hexagonal La$_2$O$_3$, ε = +1.5% along [1$\bar{1}$00], all other strain components zero by MACE-MPA-0 (machine-learned potential) -> lowest optical phonon at the zone centre (negative if imaginary) 88.84 cm⁻¹
trigonal HfS$_3$SeZr (P3m1) by MACE-MPA-0+D3(BJ) (machine-learned potential) -> lowest optical phonon at the zone centre (negative if imaginary) 23.25 cm⁻¹
2H-WSe2 (P63/mmc), +1% uniaxial strain along [11-20] by DFT-LDA -> lowest optical phonon at the zone centre (negative if imaginary) 26.32 cm⁻¹
trigonal ordered Cd$_{0.25}$Zn$_{0.75}$S (P3m1) by GGA-PBE -> lowest optical phonon at the zone centre (negative if imaginary) 42.70 cm⁻¹
Sb2S3 (C2/m), -1.5% biaxial strain in the (001) plane by r²SCAN+D3(BJ) -> lowest optical phonon at the zone centre (negative if imaginary) 42.93 cm⁻¹, mean electronic relative permittivity 9.437, long-wavelength refractive index (mean over directions) 3.072; vs lab value: unstrained Sb2S3 (Pnma): electronic permittivity = 9.5 (along c, 320 K, infrared reflectance), refractive index = 3.308 (at 1550 nm, crystalline state, ellipsometry)
wurtzite CdSe (P63mc) by SevenNet-0+D3(BJ) (machine-learned potential) -> lowest optical phonon at the zone centre (negative if imaginary) 32.25 cm⁻¹
Ag5CuSn2 (Pmm2) by PET-MAD-S 1.6 (machine-learned potential) -> lowest optical phonon at the zone centre (negative if imaginary) 47.33 cm⁻¹
rhombohedral AsCdPTi (R3m), biaxial ε$_∥$ = +2%, (0001) plane by GGA-PBEsol -> lowest optical phonon at the zone centre (negative if imaginary) 50.82 cm⁻¹
trigonal F$_6$PtRb$_2$ (P$\bar{3}$m1) by GGA-PBE -> lowest optical phonon at the zone centre (negative if imaginary) 49.93 cm⁻¹, mean electronic relative permittivity 2.328, long-wavelength refractive index (mean over directions) 1.526, birefringence (extraordinary less ordinary index) -0.039; vs lab value: refractive index = 1.542 (powder, at 589 nm, in the basal plane, grain immersion in white light)
α-Zr (P6$_3$/mmc), +1% [11$\bar{2}$0] uniaxial strain by GGA-PBE -> lowest optical phonon at the zone centre (negative if imaginary) 75.91 cm⁻¹
AsIn, biaxial ε$_∥$ = +1%, (110) plane by GGA-PBE -> lowest optical phonon at the zone centre (negative if imaginary) 196.6 cm⁻¹
monoclinic O$_3$SiZn (C2/m) by rigid-ion Morse (force field) (remark: doubtful: it relaxed to a cell whose proportions differ from the given one's by over 8%) -> lowest optical phonon at the zone centre (negative if imaginary) 101.5 cm⁻¹